HSE06+D3(BJ) predicts that NbMoSe₃Te (space group P3m1, no. 156) (under biaxial strain of -3% in the (0001) plane) has a mean atomic volume of 20 Å³/atom. GGA-PBEsol predicts that BaMgOS (space group P6₃mc, no. 186) (with the lattice vectors of BaCdOS) has a minimum optical phonon frequency ω_min at the Γ point (imaginary modes negative) of 43.98 1/cm, a mean high-frequency relative permittivity of 4.122, a long-wavelength index of refraction (isotropic average) of 2.030 and a refractive index difference ne − no of -0.097. HSE06 predicts that intermetallic MoIr₅Al₄ (space group P4/mmm, no. 123) has an electronic DOS in a window of about ±0.2 eV centered on the Fermi energy of 0.125 states/eV per atom. r²SCAN gives BeMg₂Zn₂Te₅ (beryllium magnesium zinc telluride) (space group R3m, no. 160) a minimum optical phonon frequency ω_min at the Γ point (imaginary modes negative) of 27.99 1/cm, a mean high-frequency relative permittivity of 6.404 and a long-wavelength index of refraction (isotropic average) of 2.531. r²SCAN predicts that intermetallic Pt₃Ag₂Cu (space group P3̄m1, no. 164) (uniaxial [112̄0] strain of -2%) has a calculated energy gap of 0.0 eV. DD-RSH-CAM+SOC predicts that MgGa2SnO6 (space group P-3m1) has a calculated smallest valence-to-conduction band gap at the same k-point of 3.477 eV. HSE06 predicts that CdSe (space group R3m) has a calculated energy gap of 1.5 eV. In the lab, CdSe (P63mc) shows a band gap of 1.7 eV (bulk). HSEsol gives Ti3Zn2Ga (space group P4/mmm) an electronic DOS in a window of about ±0.2 eV centered on the Fermi energy of 0.671 states/eV per atom. DD-RSH-CAM gives ZnSeO4 (space group I41/a) (on the lattice of ZnMoO4) a calculated energy gap of 5.4 eV. PET-OMat-S+D3(BJ) (machine-learned potential) gives BaIn₂P₂ (barium indium phosphide) (space group R3̄m, no. 166) a minimum optical phonon frequency ω_min at the Γ point (imaginary modes negative) of 57.77 1/cm, a Tr(κL)/3 at 300 K of 6.951 W/(m·K), a phonon thermal conductivity κph in the plane normal to c at 300 K of 7.485 W/(m·K), a lattice thermal conductivity κL along c at 300 K of 5.882 W/(m·K) and a Tr(κL)/3 at 300 K with zero isotopic mass variance of 6.982 W/(m·K). HSE06 gives MgLu2Ag (space group Fm-3m) (remark: without LO-TO splitting) a highest-frequency Γ mode without LO–TO splitting of 228 1/cm. rVV10 gives Hf2PTe2 (space group R-3m) (on the lattice of Hf2PSe2) an electronic DOS in a window of about ±0.2 eV centered on the Fermi energy of 0.361 states/eV per atom. r2SCAN+rVV10 gives VTiCN (space group R3m) a mean atomic volume of 9 Å³/atom. r²SCAN gives In3AlAs4 (space group Pmm2) (remark: without LO-TO splitting) a highest-frequency Γ mode without LO–TO splitting of 344 1/cm. GGA-PBEsol gives Li₂PbSnCl₆ (lithium lead tin chloride) (space group R3, no. 146) (remark: without LO-TO splitting) a highest-frequency Γ mode without LO–TO splitting of 278 1/cm. GGA-PBEsol predicts that Li2Tl2STe3 (space group C2) (-0.5% biaxial strain in the (001) plane) has a minimum optical phonon frequency ω_min at the Γ point (imaginary modes negative) of 35.02 1/cm. HSE06 predicts that intermetallic CuPd₂Sn (space group Fm3̄m, no. 225) has a mean atomic volume of 15 Å³/atom. HSE06 predicts that PbGeSiN₄ (space group Imma, no. 74) (with the lattice vectors of SnGeSiN₄) has a calculated smallest valence-to-conduction band gap at the same k-point of 1.500 eV. MACE-MPA-0 (machine-learned potential) gives ordered Hf₁.₅Zr₀.₅CS (space group P3m1, no. 156) (remark: without LO-TO splitting) a highest-frequency Γ mode without LO–TO splitting of 471 1/cm. r2SCAN+SOC gives intermetallic HfPd₆In (space group P4/mmm, no. 123) an electronic DOS in a window of about ±0.2 eV centered on the Fermi energy of 0.307 states/eV per atom. SevenNet-0 (machine-learned potential) predicts that iridium oxide (space group P4₂/mnm, no. 136) (uniaxial [001] strain of +3%) has a mean atomic volume of 11 Å³/atom. In the lab, unstrained IrO2 (P42/mnm) shows a volume of 10.68 Å³/atom (diffraction). HSE06 gives Rb₂KTlCl₄ (rubidium potassium thallium chloride) (space group P2/m, no. 10) a calculated smallest valence-to-conduction band gap at the same k-point of 5.119 eV. DSH gives Li₃NbS₃Te (space group R3m, no. 160) (under biaxial strain of -2% in the (0001) plane) a calculated energy gap of 4.3 eV. HSE06 gives delafossite silver aluminate (space group R3̄m, no. 166) (strained +4.5% in shear between [0001] and [112̄0]) a calculated energy gap of 2.8 eV. Measurements on unstrained AgAlO2 (R-3m) find an optical gap of 3.6 eV (powder, diffuse reflectance). GFN1-xTB (tight binding) predicts that Si4GeSn3 (space group Pmm2) (-0.8% biaxial strain in the (010) plane) (remark: without LO-TO splitting) has a highest-frequency Γ mode without LO–TO splitting of 480 1/cm. PET-OMat-S (machine-learned potential) predicts that In3Ga5P8 (space group P3m1) has a minimum optical phonon frequency ω_min at the Γ point (imaginary modes negative) of 31.69 1/cm, a Tr(κL)/3 at 300 K of 28.31 W/(m·K), a phonon thermal conductivity κph in the plane normal to c at 300 K of 33.00 W/(m·K), a lattice thermal conductivity κL along c at 300 K of 18.95 W/(m·K) and a Tr(κL)/3 at 300 K with zero isotopic mass variance of 29.01 W/(m·K). optB88-vdW predicts that ScY₂P (scandium yttrium phosphide) (space group R3̄m, no. 166) has a formation energy from the elements of -0.7 eV per atom. r2SCAN+SOC gives HfNb₃CN₂ (space group Imm2, no. 44) an electronic DOS in a window of about ±0.2 eV centered on the Fermi energy of 0.421 states/eV per atom. GGA-PBEsol predicts that intermetallic ScAg (space group Cmcm, no. 63) has a density of 6.433 g/cm^3, an average nearest-neighbor distance of 2.865 Å, a length of lattice vector a of 3.232 Å, a b-axis lattice constant of 10.55 Å, a cell length c of 4.630 Å and a mean distance between the scandium site and the 7 closest atoms of 2.901 Å. PET-OMAD-S+D3(BJ) (machine-learned potential) gives ordered CdSe₀.₂₅S₀.₇₅ (space group P4̄3m, no. 215) a Tr(κL)/3 at 300 K of 7.074 W/(m·K) and a Tr(κL)/3 at 300 K with zero isotopic mass variance of 7.258 W/(m·K). HSE06 predicts that TiAlC2 (space group P3m1) (on the lattice of WAlC2) has an electronic DOS in a window of about ±0.2 eV centered on the Fermi energy of 0.042 states/eV per atom, an electron spin polarization in an energy window around EF of -99.90 % and a highest spin moment of any atom of 0.403 Bohr magnetons. MACE-MPA-0 (machine-learned potential) gives SrGaN (strontium gallium nitride) (space group P4/nmm, no. 129) a formation energy from the elements of -0.6 eV per atom.